Calculated properties

Calculations on GaBSb2 (11-20) [#160] (4.0 Å slab) with DFT (LDA) yield an electron affinity of 4.11 eV.
Calculations on ZrSiC2 (11-20) [#160] (8.2 Å slab) with PBE+rVV10L yield an ionization energy of 3.77 eV.
Calculations on a (001) slab of RhGe (rhodium germanide) [#62] (6.5 Å slab) with DFT (r2SCAN) (remark: doubtful: it includes the strain energy of another functional's geometry) yield a surface energy of 1.60 J/m².
With DFT (PBEsol), we obtain for Zr5CN4 (100) [#12] (9.3 Å slab) a work function of 3.70 eV.
Calculations on a sheet of HfZrSe2Te2 [#10] (1 layer thick) with rev-vdW-DF2 yield a work function of 5.10 eV.
With DFT (r2SCAN), we obtain for a neutral O interstitial (O_{i}) in BAl3P2As2 [#156] (32-atom supercell, elemental reference states) a formation energy of -2.68 eV.
With DFT (PBE), we obtain for a (001) slab of MnWO4 (manganese(II) tungstate) [#13] (7.5 Å slab) a largest spin moment on one atom of 4.865 μB.
Calculations on C11b Cr2Al (110) [#139] (10.3 Å slab) with DFT (LDA) (remark: doubtful: it includes the strain energy of another functional's geometry) yield a surface energy of 2.67 J/m².
With DFT (r2SCAN), we obtain for a sheet of GeAsSe an electron affinity of 3.67 eV.
With DFT (PBEsol), we obtain for SnGe3Si2N8 [#160] a lattice constant a of 5.824 Å and a lattice constant c of 14.22 Å.
Calculations on Fe2GeSi [P21] with DFT (PBEsol) yield a magnetic moment of 0.47 μB per atom. Experiment gives FeSi0.5Ge0.5 (alloy, cubic FeSi type, P213) a saturation moment per atom of 0.1 μB (polycrystal, 5 K, spontaneous moment, SQUID magnetometry).
Calculations on a (001) slab of Pd (palladium) (15.5 Å slab) with DFT (PBEsol) yield a surface energy of 1.90 J/m². As measured, Pd (fcc, Fm-3m) has a mean surface energy of 2.1 J/m².
With PBEsol+D3(BJ), we obtain for the (110) surface of Cd2SSe [P4/mmm] (13.8 Å film) (remark: doubtful) a density of states within about 0.2 eV of the Fermi level of 0.106 states/eV per atom.
Calculations on tetragonal bismuthyl bromide with PBE+D3(BJ) yield a mean electronic relative permittivity of 6.722, a long-wavelength refractive index (mean over directions) of 2.593 and a birefringence (extraordinary less ordinary index) of -0.382. Experimentally, BiOBr (layered BiOBr, P4/nmm) has a refractive index of 2.2 (nanostructure, at 1550 nm, in the basal plane, spectral ellipsometry).
With hybrid DFT (HSE06), we obtain for a sheet of PtS2 (platinum(IV) sulfide) [#164] (2 layers thick) an electron affinity of 4.58 eV.
With DFT (PBEsol), we obtain for CsCl-type LiPd (110) (10.4 Å slab) a surface energy of 1.19 J/m².
With DFT (PBE), we obtain for a neutral vacancy on the Sn sublattice (VSn) in SnPbSi6 [#160] (32-atom supercell, elemental reference states) a formation energy of 1.49 eV.
Calculations on a neutral vacancy on the O sublattice (VO) (next to 2 Ge and 1 Sn) in SnGeO4 [#30] (24-atom supercell, elemental reference states) with DFT (r2SCAN) (remark: doubtful: it includes the strain energy of another functional's geometry) yield a formation energy of 4.57 eV.
With DFT (PBEsol), we obtain for In2Ga3As5 (11-20) [#160] (4.1 Å slab) a calculated smallest direct gap of 1.669 eV. Measurements on Ga0.6In0.4As (alloy, F-43m) find a band gap of 0.9 eV (polycrystal, direct, n-type, extrapolated to 0 K, optical absorption).
With DFT (PBEsol), we obtain for a neutral Ge interstitial in Ge5Si11 [Pm] (32-atom cell, Si-rich) a formation energy of 3.13 eV.
Calculations on Al substituting for Ge (site 1 of 3) in Ge3Si3N8 [Cc] (1 in 6) with DFT (PBE) yield a lattice constant a of 8.108 Å, a lattice constant b of 13.99 Å, a lattice constant c of 5.794 Å, a mean distance from the doped site to its 4 nearest neighbours of 1.857 Å and a change in volume per atom of 0.264 %.
With PBE+D3(BJ), we obtain for a neutral vacancy on the S sublattice (VS) (site 4 of 4) in MoW3S8 [#44] (calculated in a cell of 24 atoms) a mean outward shift of the defect site's first shell of neighbours of -0.037 Å and a largest shift of a host atom of 0.047 Å.
Calculations on a neutral Ru vacancy in RuZnB4 [Pmm2] (24-atom cell) with DFT (PBE) yield a mean outward shift of the defect site's first shell of neighbours of -0.028 Å and a largest shift of a host atom of 0.239 Å.
With DFT (PBEsol), we obtain for In4Ga2As3Sb3 [C2] a formation energy of -0.14 eV per atom.